Simulation summary

## V5Cr (space group No. 123)
HISS results
theoretical bandgap energy: 0.0 eV

## MgHgCdS3 (space group No. 44), constrained to the MgHgZnS3 lattice
HISS+SOC results
theoretical min. direct gap: 2.645 eV

## Os3As2 (space group No. 164)
DFT-HSE06 results
remark: without LO-TO splitting
ω_max(Γ): 289 cm-1

## rhombohedral S, at 2 GPa
DFT (LDA) results
remark: without LO-TO splitting
ω_max(Γ): 438 cm-1
expt.: S (R-3) at ambient pressure: highest zone-centre phonon 471 cm⁻¹ (183 K, Raman)

## InGa2AlP4 (space group No. 82)
DD-RSH-CAM results
theoretical min. direct gap: 2.399 eV

## ScAlN2 (space group P3m1), at 7.5 GPa
GW (G0W0 from HSE06) results
theoretical bandgap energy: 5.0 eV

## K2ZrTaO6 (space group Fm-3m)
DFT-HSE06 results
atomic volume: 14 Å³ per atom

## zinc-blende BeS, (110) in-plane biaxial strain of +2%
DFT-HSE06 results
theoretical density: 2.314 g/cc
mean nearest-neighbour distance: 2.111 Å
shortest S–X distance (X in the first shell): 2.111 Å
maximum distance from S to its first-shell neighbors: 2.136 Å
lattice strain Δd/d_0 of the (110) planes: -0.835 %
expt.: unstrained BeS (ZnS type, F-43m): density 2.36 g/cm³

## Rb2I2BrCl (space group No. 8)
DFT-r2SCAN results
remark: without LO-TO splitting
ω_max(Γ): 184 cm-1

## Mg3Hf4Zr2N3 (space group P-1)
PET-OMAD-S (machine-learned potential) results
E_form: -1.0 eV per atom

## SrMgAu2Si2 (space group No. 164)
DFT-r2SCAN results
frequency of the lowest Γ-point optical mode (negative values denote imaginary frequencies): 57.74 cm-1

## W2Ru2CN (space group No. 44)
PET-OMAD-S (machine-learned potential) results
E_form: 0.1 eV per atom

## RbC2N2Br (space group No. 12)
DFT-PBEsol results
shortest Br–X distance (X in the first shell): 2.098 Å
maximum distance from Br to its first-shell neighbors: 2.098 Å

## Sr3MgCo2O6 (space group No. 5)
DFT-HSE06 results
remark: not the ground state
theoretical bandgap energy: 2.6 eV

## K2LiYI6 (space group No. 225)
DFT-r2SCAN results
atomic volume: 42 Å³ per atom

## SeTe2 (space group No. 1)
HSE06+D3 results
remark: doubtful: the cells may differ in a second way, such as a distortion that only some of them made, so their differences needn't come from the stated change
theoretical bandgap energy: 1.2 eV

## MgGeN2 (space group No. 166), -1% axial strain in the [11-20] direction
PET-OMAD-S (machine-learned potential) results
mean κ_lat (T = 300 K): 21.32 W m⁻¹ K⁻¹
lattice thermal conductivity perpendicular to the c axis at 300 K: 23.53 W m⁻¹ K⁻¹
c-axis component of the lattice thermal conductivity tensor at 300 K: 16.92 W m⁻¹ K⁻¹
average κ_L at 300 K (isotopically pure): 22.67 W m⁻¹ K⁻¹

## Bi3SbO2Se4 (space group Cm)
r²SCAN0+SOC results
remark: doubtful: it includes the strain energy of another functional's geometry
Bi2OSe2–Sb2OSe2 mixing energy (Cmc21 endmembers as reference): -21.71 meV atom⁻¹

## In2B2P3As (space group No. 115)
HSE12s results
atomic volume: 18 Å³ per atom

## Mg3AuAg2 (space group No. 123)
DFT-PBEsol results
electronic DOS in a window of about ±0.2 eV centered on the Fermi energy: 0.290 states/eV per atom
VRH shear modulus G: 35.35 GPa
Hill Young's modulus E_H: 92.24 GPa
elastic tensor component C11: 100.3 GPa
elastic tensor component C12: 61.77 GPa
elastic tensor component C13: 71.63 GPa

## YAu5 (space group P6/mmm), on the lattice of YZn5
r²SCAN+SOC results
electronic DOS in a window of about ±0.2 eV centered on the Fermi energy: 0.514 states/eV per atom

## InSnSb (space group No. 156)
HSEsol results
theoretical bandgap energy: 0.0 eV

## RuNiCuGa (space group No. 216)
DFT-r2SCAN results
theoretical density: 9.885 g/cc
mean nearest-neighbour distance: 2.519 Å
lattice parameter along the a axis: 5.818 Å
average nearest-neighbor distance at the 8-coordinate Cu site: 2.519 Å

## KNaMg2Bi2 (space group P4mm)
DFT-r2SCAN results
remark: without LO-TO splitting
ω_max(Γ): 257 cm-1

## HfZr2TiO8 (space group No. 111), (100) in-plane biaxial strain of -0.5%
PET-OMat-S (machine-learned potential) results
strain-induced change in total energy: 0.672 meV atom⁻¹
half-trace of the in-plane stress tensor (compression negative): -1.988 GPa

## Cs5F4Cl (space group C2/m), +2.25% shear strain between [100] and [010]
HISS+SOC results
theoretical bandgap energy: 7.2 eV

## InGeTe3 (space group No. 148)
vdW-DF3-opt1 results
atomic volume: 31 Å³ per atom

## TiPtCu2 (space group No. 123)
PET-OMat-S (machine-learned potential) results
VRH shear modulus G: 33.76 GPa
Hill Young's modulus E_H: 94.26 GPa
elastic tensor component C11: 189.8 GPa
elastic tensor component C12: 163.1 GPa
elastic tensor component C13: 122.7 GPa
elastic tensor component C33: 178.5 GPa

## LiLa2AuO2Se2 (space group No. 115)
vdW-DF-C09 results
atomic volume: 19 Å³ per atom

## La2Zn2PSbO2 (space group P4mm), +1.5% uniaxial strain along [100]
DFT-HSE06 results
theoretical bandgap energy: 0.7 eV

## ZnHgSe2 (space group No. 8), +2% axial strain in the [001] direction
DFT-r2SCAN results
strain-induced change in total energy: 1.783 meV atom⁻¹
uniaxial stress (+ tensile, − compressive): 1.116 GPa

## Mg2Cd3S2Te3 (space group No. 44)
MACE-MPA-0 (machine-learned potential) results
E_form: -0.7 eV per atom